First-principles data

According to r2SCAN, foordite (SnNb2O6) (-1.5% (001) biaxial strain) has an a-axis lattice constant of 16.91 Å, a lattice parameter b of 4.818 Å, a lattice constant c of 5.653 Å, a mass per unit volume of 5.777 g/cc, a mean distance to the closest neighbouring atom of 1.904 Å and a shortest Sn–neighbor distance in the first coordination shell of 2.146 Å. In the lab, SnNb2O6 (C2/c) shows a = 17.12 Å (film, 20 nm, X-ray diffraction, on the paper's own axes).
According to rVV10, Hf3STe5 (P3m1) has an a-axis lattice constant of 3.948 Å, a lattice constant c of 19.93 Å, a mass per unit volume of 7.442 g/cc and a mean distance to the closest neighbouring atom of 2.842 Å.
According to r2SCAN+D3(BJ), In2GaTeSe2 (P3m1) has an a-axis lattice constant of 4.037 Å, a lattice constant c of 25.34 Å, a mass per unit volume of 5.431 g/cc, a mean distance to the closest neighbouring atom of 2.632 Å, a shortest In–neighbor distance in the first coordination shell of 2.598 Å and a longest In–neighbour distance in the first coordination sphere of 2.787 Å.
At the r2SCAN level, Sr3PdAs4 (Immm) (-1.2% (001) biaxial strain) shows an a-axis lattice constant of 4.727 Å, a lattice parameter b of 5.755 Å, a lattice constant c of 15.81 Å, a mass per unit volume of 5.166 g/cc, a mean distance to the closest neighbouring atom of 2.737 Å and a shortest Pd–neighbor distance in the first coordination shell of 2.502 Å.
According to r2SCAN, LiHgBiF6 (P3) (under uniaxial strain of -0.5% in the [0001] direction) has an a-axis lattice constant of 5.801 Å, a lattice constant c of 3.772 Å, a mass per unit volume of 8.014 g/cc, a mean distance to the closest neighbouring atom of 2.176 Å, a shortest F–neighbor distance in the first coordination shell of 2.096 Å and a longest F–neighbour distance in the first coordination sphere of 2.469 Å.
According to r2SCAN, ZrGeO4 (I4_1/amd) (+0.5% (001) biaxial strain) has an a-axis lattice constant of 6.746 Å, a lattice constant c of 6.255 Å, a mass per unit volume of 5.317 g/cc, a mean distance to the closest neighbouring atom of 1.811 Å, a shortest Ge–neighbor distance in the first coordination shell of 1.745 Å and a longest Ge–neighbour distance in the first coordination sphere of 1.745 Å. In the lab, unstrained ZrGeO4 (I41/amd) shows a = 6.694, c = 6.265 Å (powder, X-ray diffraction).
At the r2SCAN level, Ba2ScO3Cl (P4/nmm) shows an a-axis lattice constant of 4.201 Å, a lattice constant c of 14.89 Å, a mass per unit volume of 5.095 g/cc and a mean distance to the closest neighbouring atom of 2.380 Å.
At the r2SCAN level, EuGe2-type BaSi2 shows an a-axis lattice constant of 4.057 Å, a lattice constant c of 5.378 Å, a mass per unit volume of 4.191 g/cc, a mean distance to the closest neighbouring atom of 2.733 Å, a shortest Ba–neighbor distance in the first coordination shell of 3.313 Å and a longest Ba–neighbour distance in the first coordination sphere of 3.313 Å. In experiments on BaSi2 (P-3m1), a = 4.065, c = 5.347 Å (polycrystal, powder XRD) and the density is 4.26 g/cm³ (high-pressure form, EuGe2 type).
At the r2SCAN level, Y2AlN3 (Immm) (+2.4% (010) biaxial strain) shows an a-axis lattice constant of 3.329 Å, a lattice parameter b of 4.733 Å, a lattice constant c of 10.00 Å, a mass per unit volume of 5.200 g/cc, a mean distance to the closest neighbouring atom of 2.283 Å and a shortest N–neighbor distance in the first coordination shell of 2.231 Å.
At the r2SCAN level, BaAg2Si2 (I4/mmm) (+1% biaxial strain in the (110) plane) shows an a-axis lattice constant of 4.578 Å, a lattice constant c of 10.52 Å, a mass per unit volume of 6.163 g/cc, a mean distance to the closest neighbouring atom of 2.717 Å, a shortest Si–neighbor distance in the first coordination shell of 2.376 Å and a longest Si–neighbour distance in the first coordination sphere of 2.706 Å.
According to r2SCAN, GeO2 (Pna2_1) (under uniaxial strain of -0.5% in the [100] direction) has an a-axis lattice constant of 5.121 Å, a lattice parameter b of 7.128 Å, a lattice constant c of 5.053 Å, a mass per unit volume of 3.768 g/cc and an average transverse strain of 0.090 %. In the lab, unstrained GeO2 (tetragonal, P42/mnm) shows a density of 6.239 g/cm³ (298 K).
According to r2SCAN, Li2AlGaI8 (C2) (under uniaxial strain of -0.75% in the [001] direction) has an a-axis lattice constant of 9.272 Å, a lattice parameter b of 11.55 Å, a lattice constant c of 9.216 Å, a mass per unit volume of 3.788 g/cc, a mean distance to the closest neighbouring atom of 2.601 Å and a shortest Li–neighbor distance in the first coordination shell of 2.786 Å.